First-principles data

Crystal	Symmetry	System	Functional	Result	experiment
tetragonal Mg4RhZn	P4/mmm, #123	-	GGA-PBEsol	lowest Γ-point phonon frequency excluding acoustic modes (imaginary reported as negative) 66.51 cm-1	-
monoclinic Zn2GeSiN4	Pm, #6	-	GGA-PBEsol	lowest Γ-point phonon frequency excluding acoustic modes (imaginary reported as negative) 112.8 cm-1	-
CuAu-ordered InGaSb2	-	-	r²SCAN	lowest Γ-point phonon frequency excluding acoustic modes (imaginary reported as negative) 48.17 cm-1; directionally averaged lattice thermal conductivity κL at 300 K 15.25 W/m·K; phonon thermal conductivity perpendicular to the c-axis at 300 K 15.68 W/m·K; κph ∥ c at 300 K 14.40 W/m·K; average κL at 300 K (isotopically pure) 15.42 W/m·K	Ga0.5In0.5Sb (alloy, F-43m): thermal conductivity 0.053 W/(cm K) (polycrystal, 300 K)
monoclinic Sc2In2YN5	C2/m, #12	-	PET-OMat-S (machine-learned potential)	lowest Γ-point phonon frequency excluding acoustic modes (imaginary reported as negative) 110.7 cm-1; directionally averaged lattice thermal conductivity κL at 300 K 6.293 W/m·K; average κL at 300 K (isotopically pure) 6.295 W/m·K	-
tetragonal CsRbLi2S2	P4mm, #99	-	SG4	lowest Γ-point phonon frequency excluding acoustic modes (imaginary reported as negative) 66.11 cm-1; relative permittivity εr (electronic contribution, averaged over directions) 4.117; mean long-wavelength refractive index 2.029; ne − no -0.051	-
CrB-type YCo	-	-	r²SCAN	lowest Γ-point phonon frequency excluding acoustic modes (imaginary reported as negative) 92.68 cm-1	-
Ruddlesden–Popper Sr3Ti2O7	I4/mmm	+0.8% biaxial strain in the (001) plane	r²SCAN+D3(BJ)-ATM	lowest Γ-point phonon frequency excluding acoustic modes (imaginary reported as negative) 56.75 cm-1; relative permittivity εr (electronic contribution, averaged over directions) 4.897; mean long-wavelength refractive index 2.213; ne − no -0.035	unstrained Sr3Ti2O7 (I4/mmm): electronic permittivity 4.7 (powder, infrared reflectivity fit)
Pt2Si	I4/mmm	+1.8% shear strain between [110] and [001]	HISS	lowest Γ-point phonon frequency excluding acoustic modes (imaginary reported as negative) 146.5 cm-1	-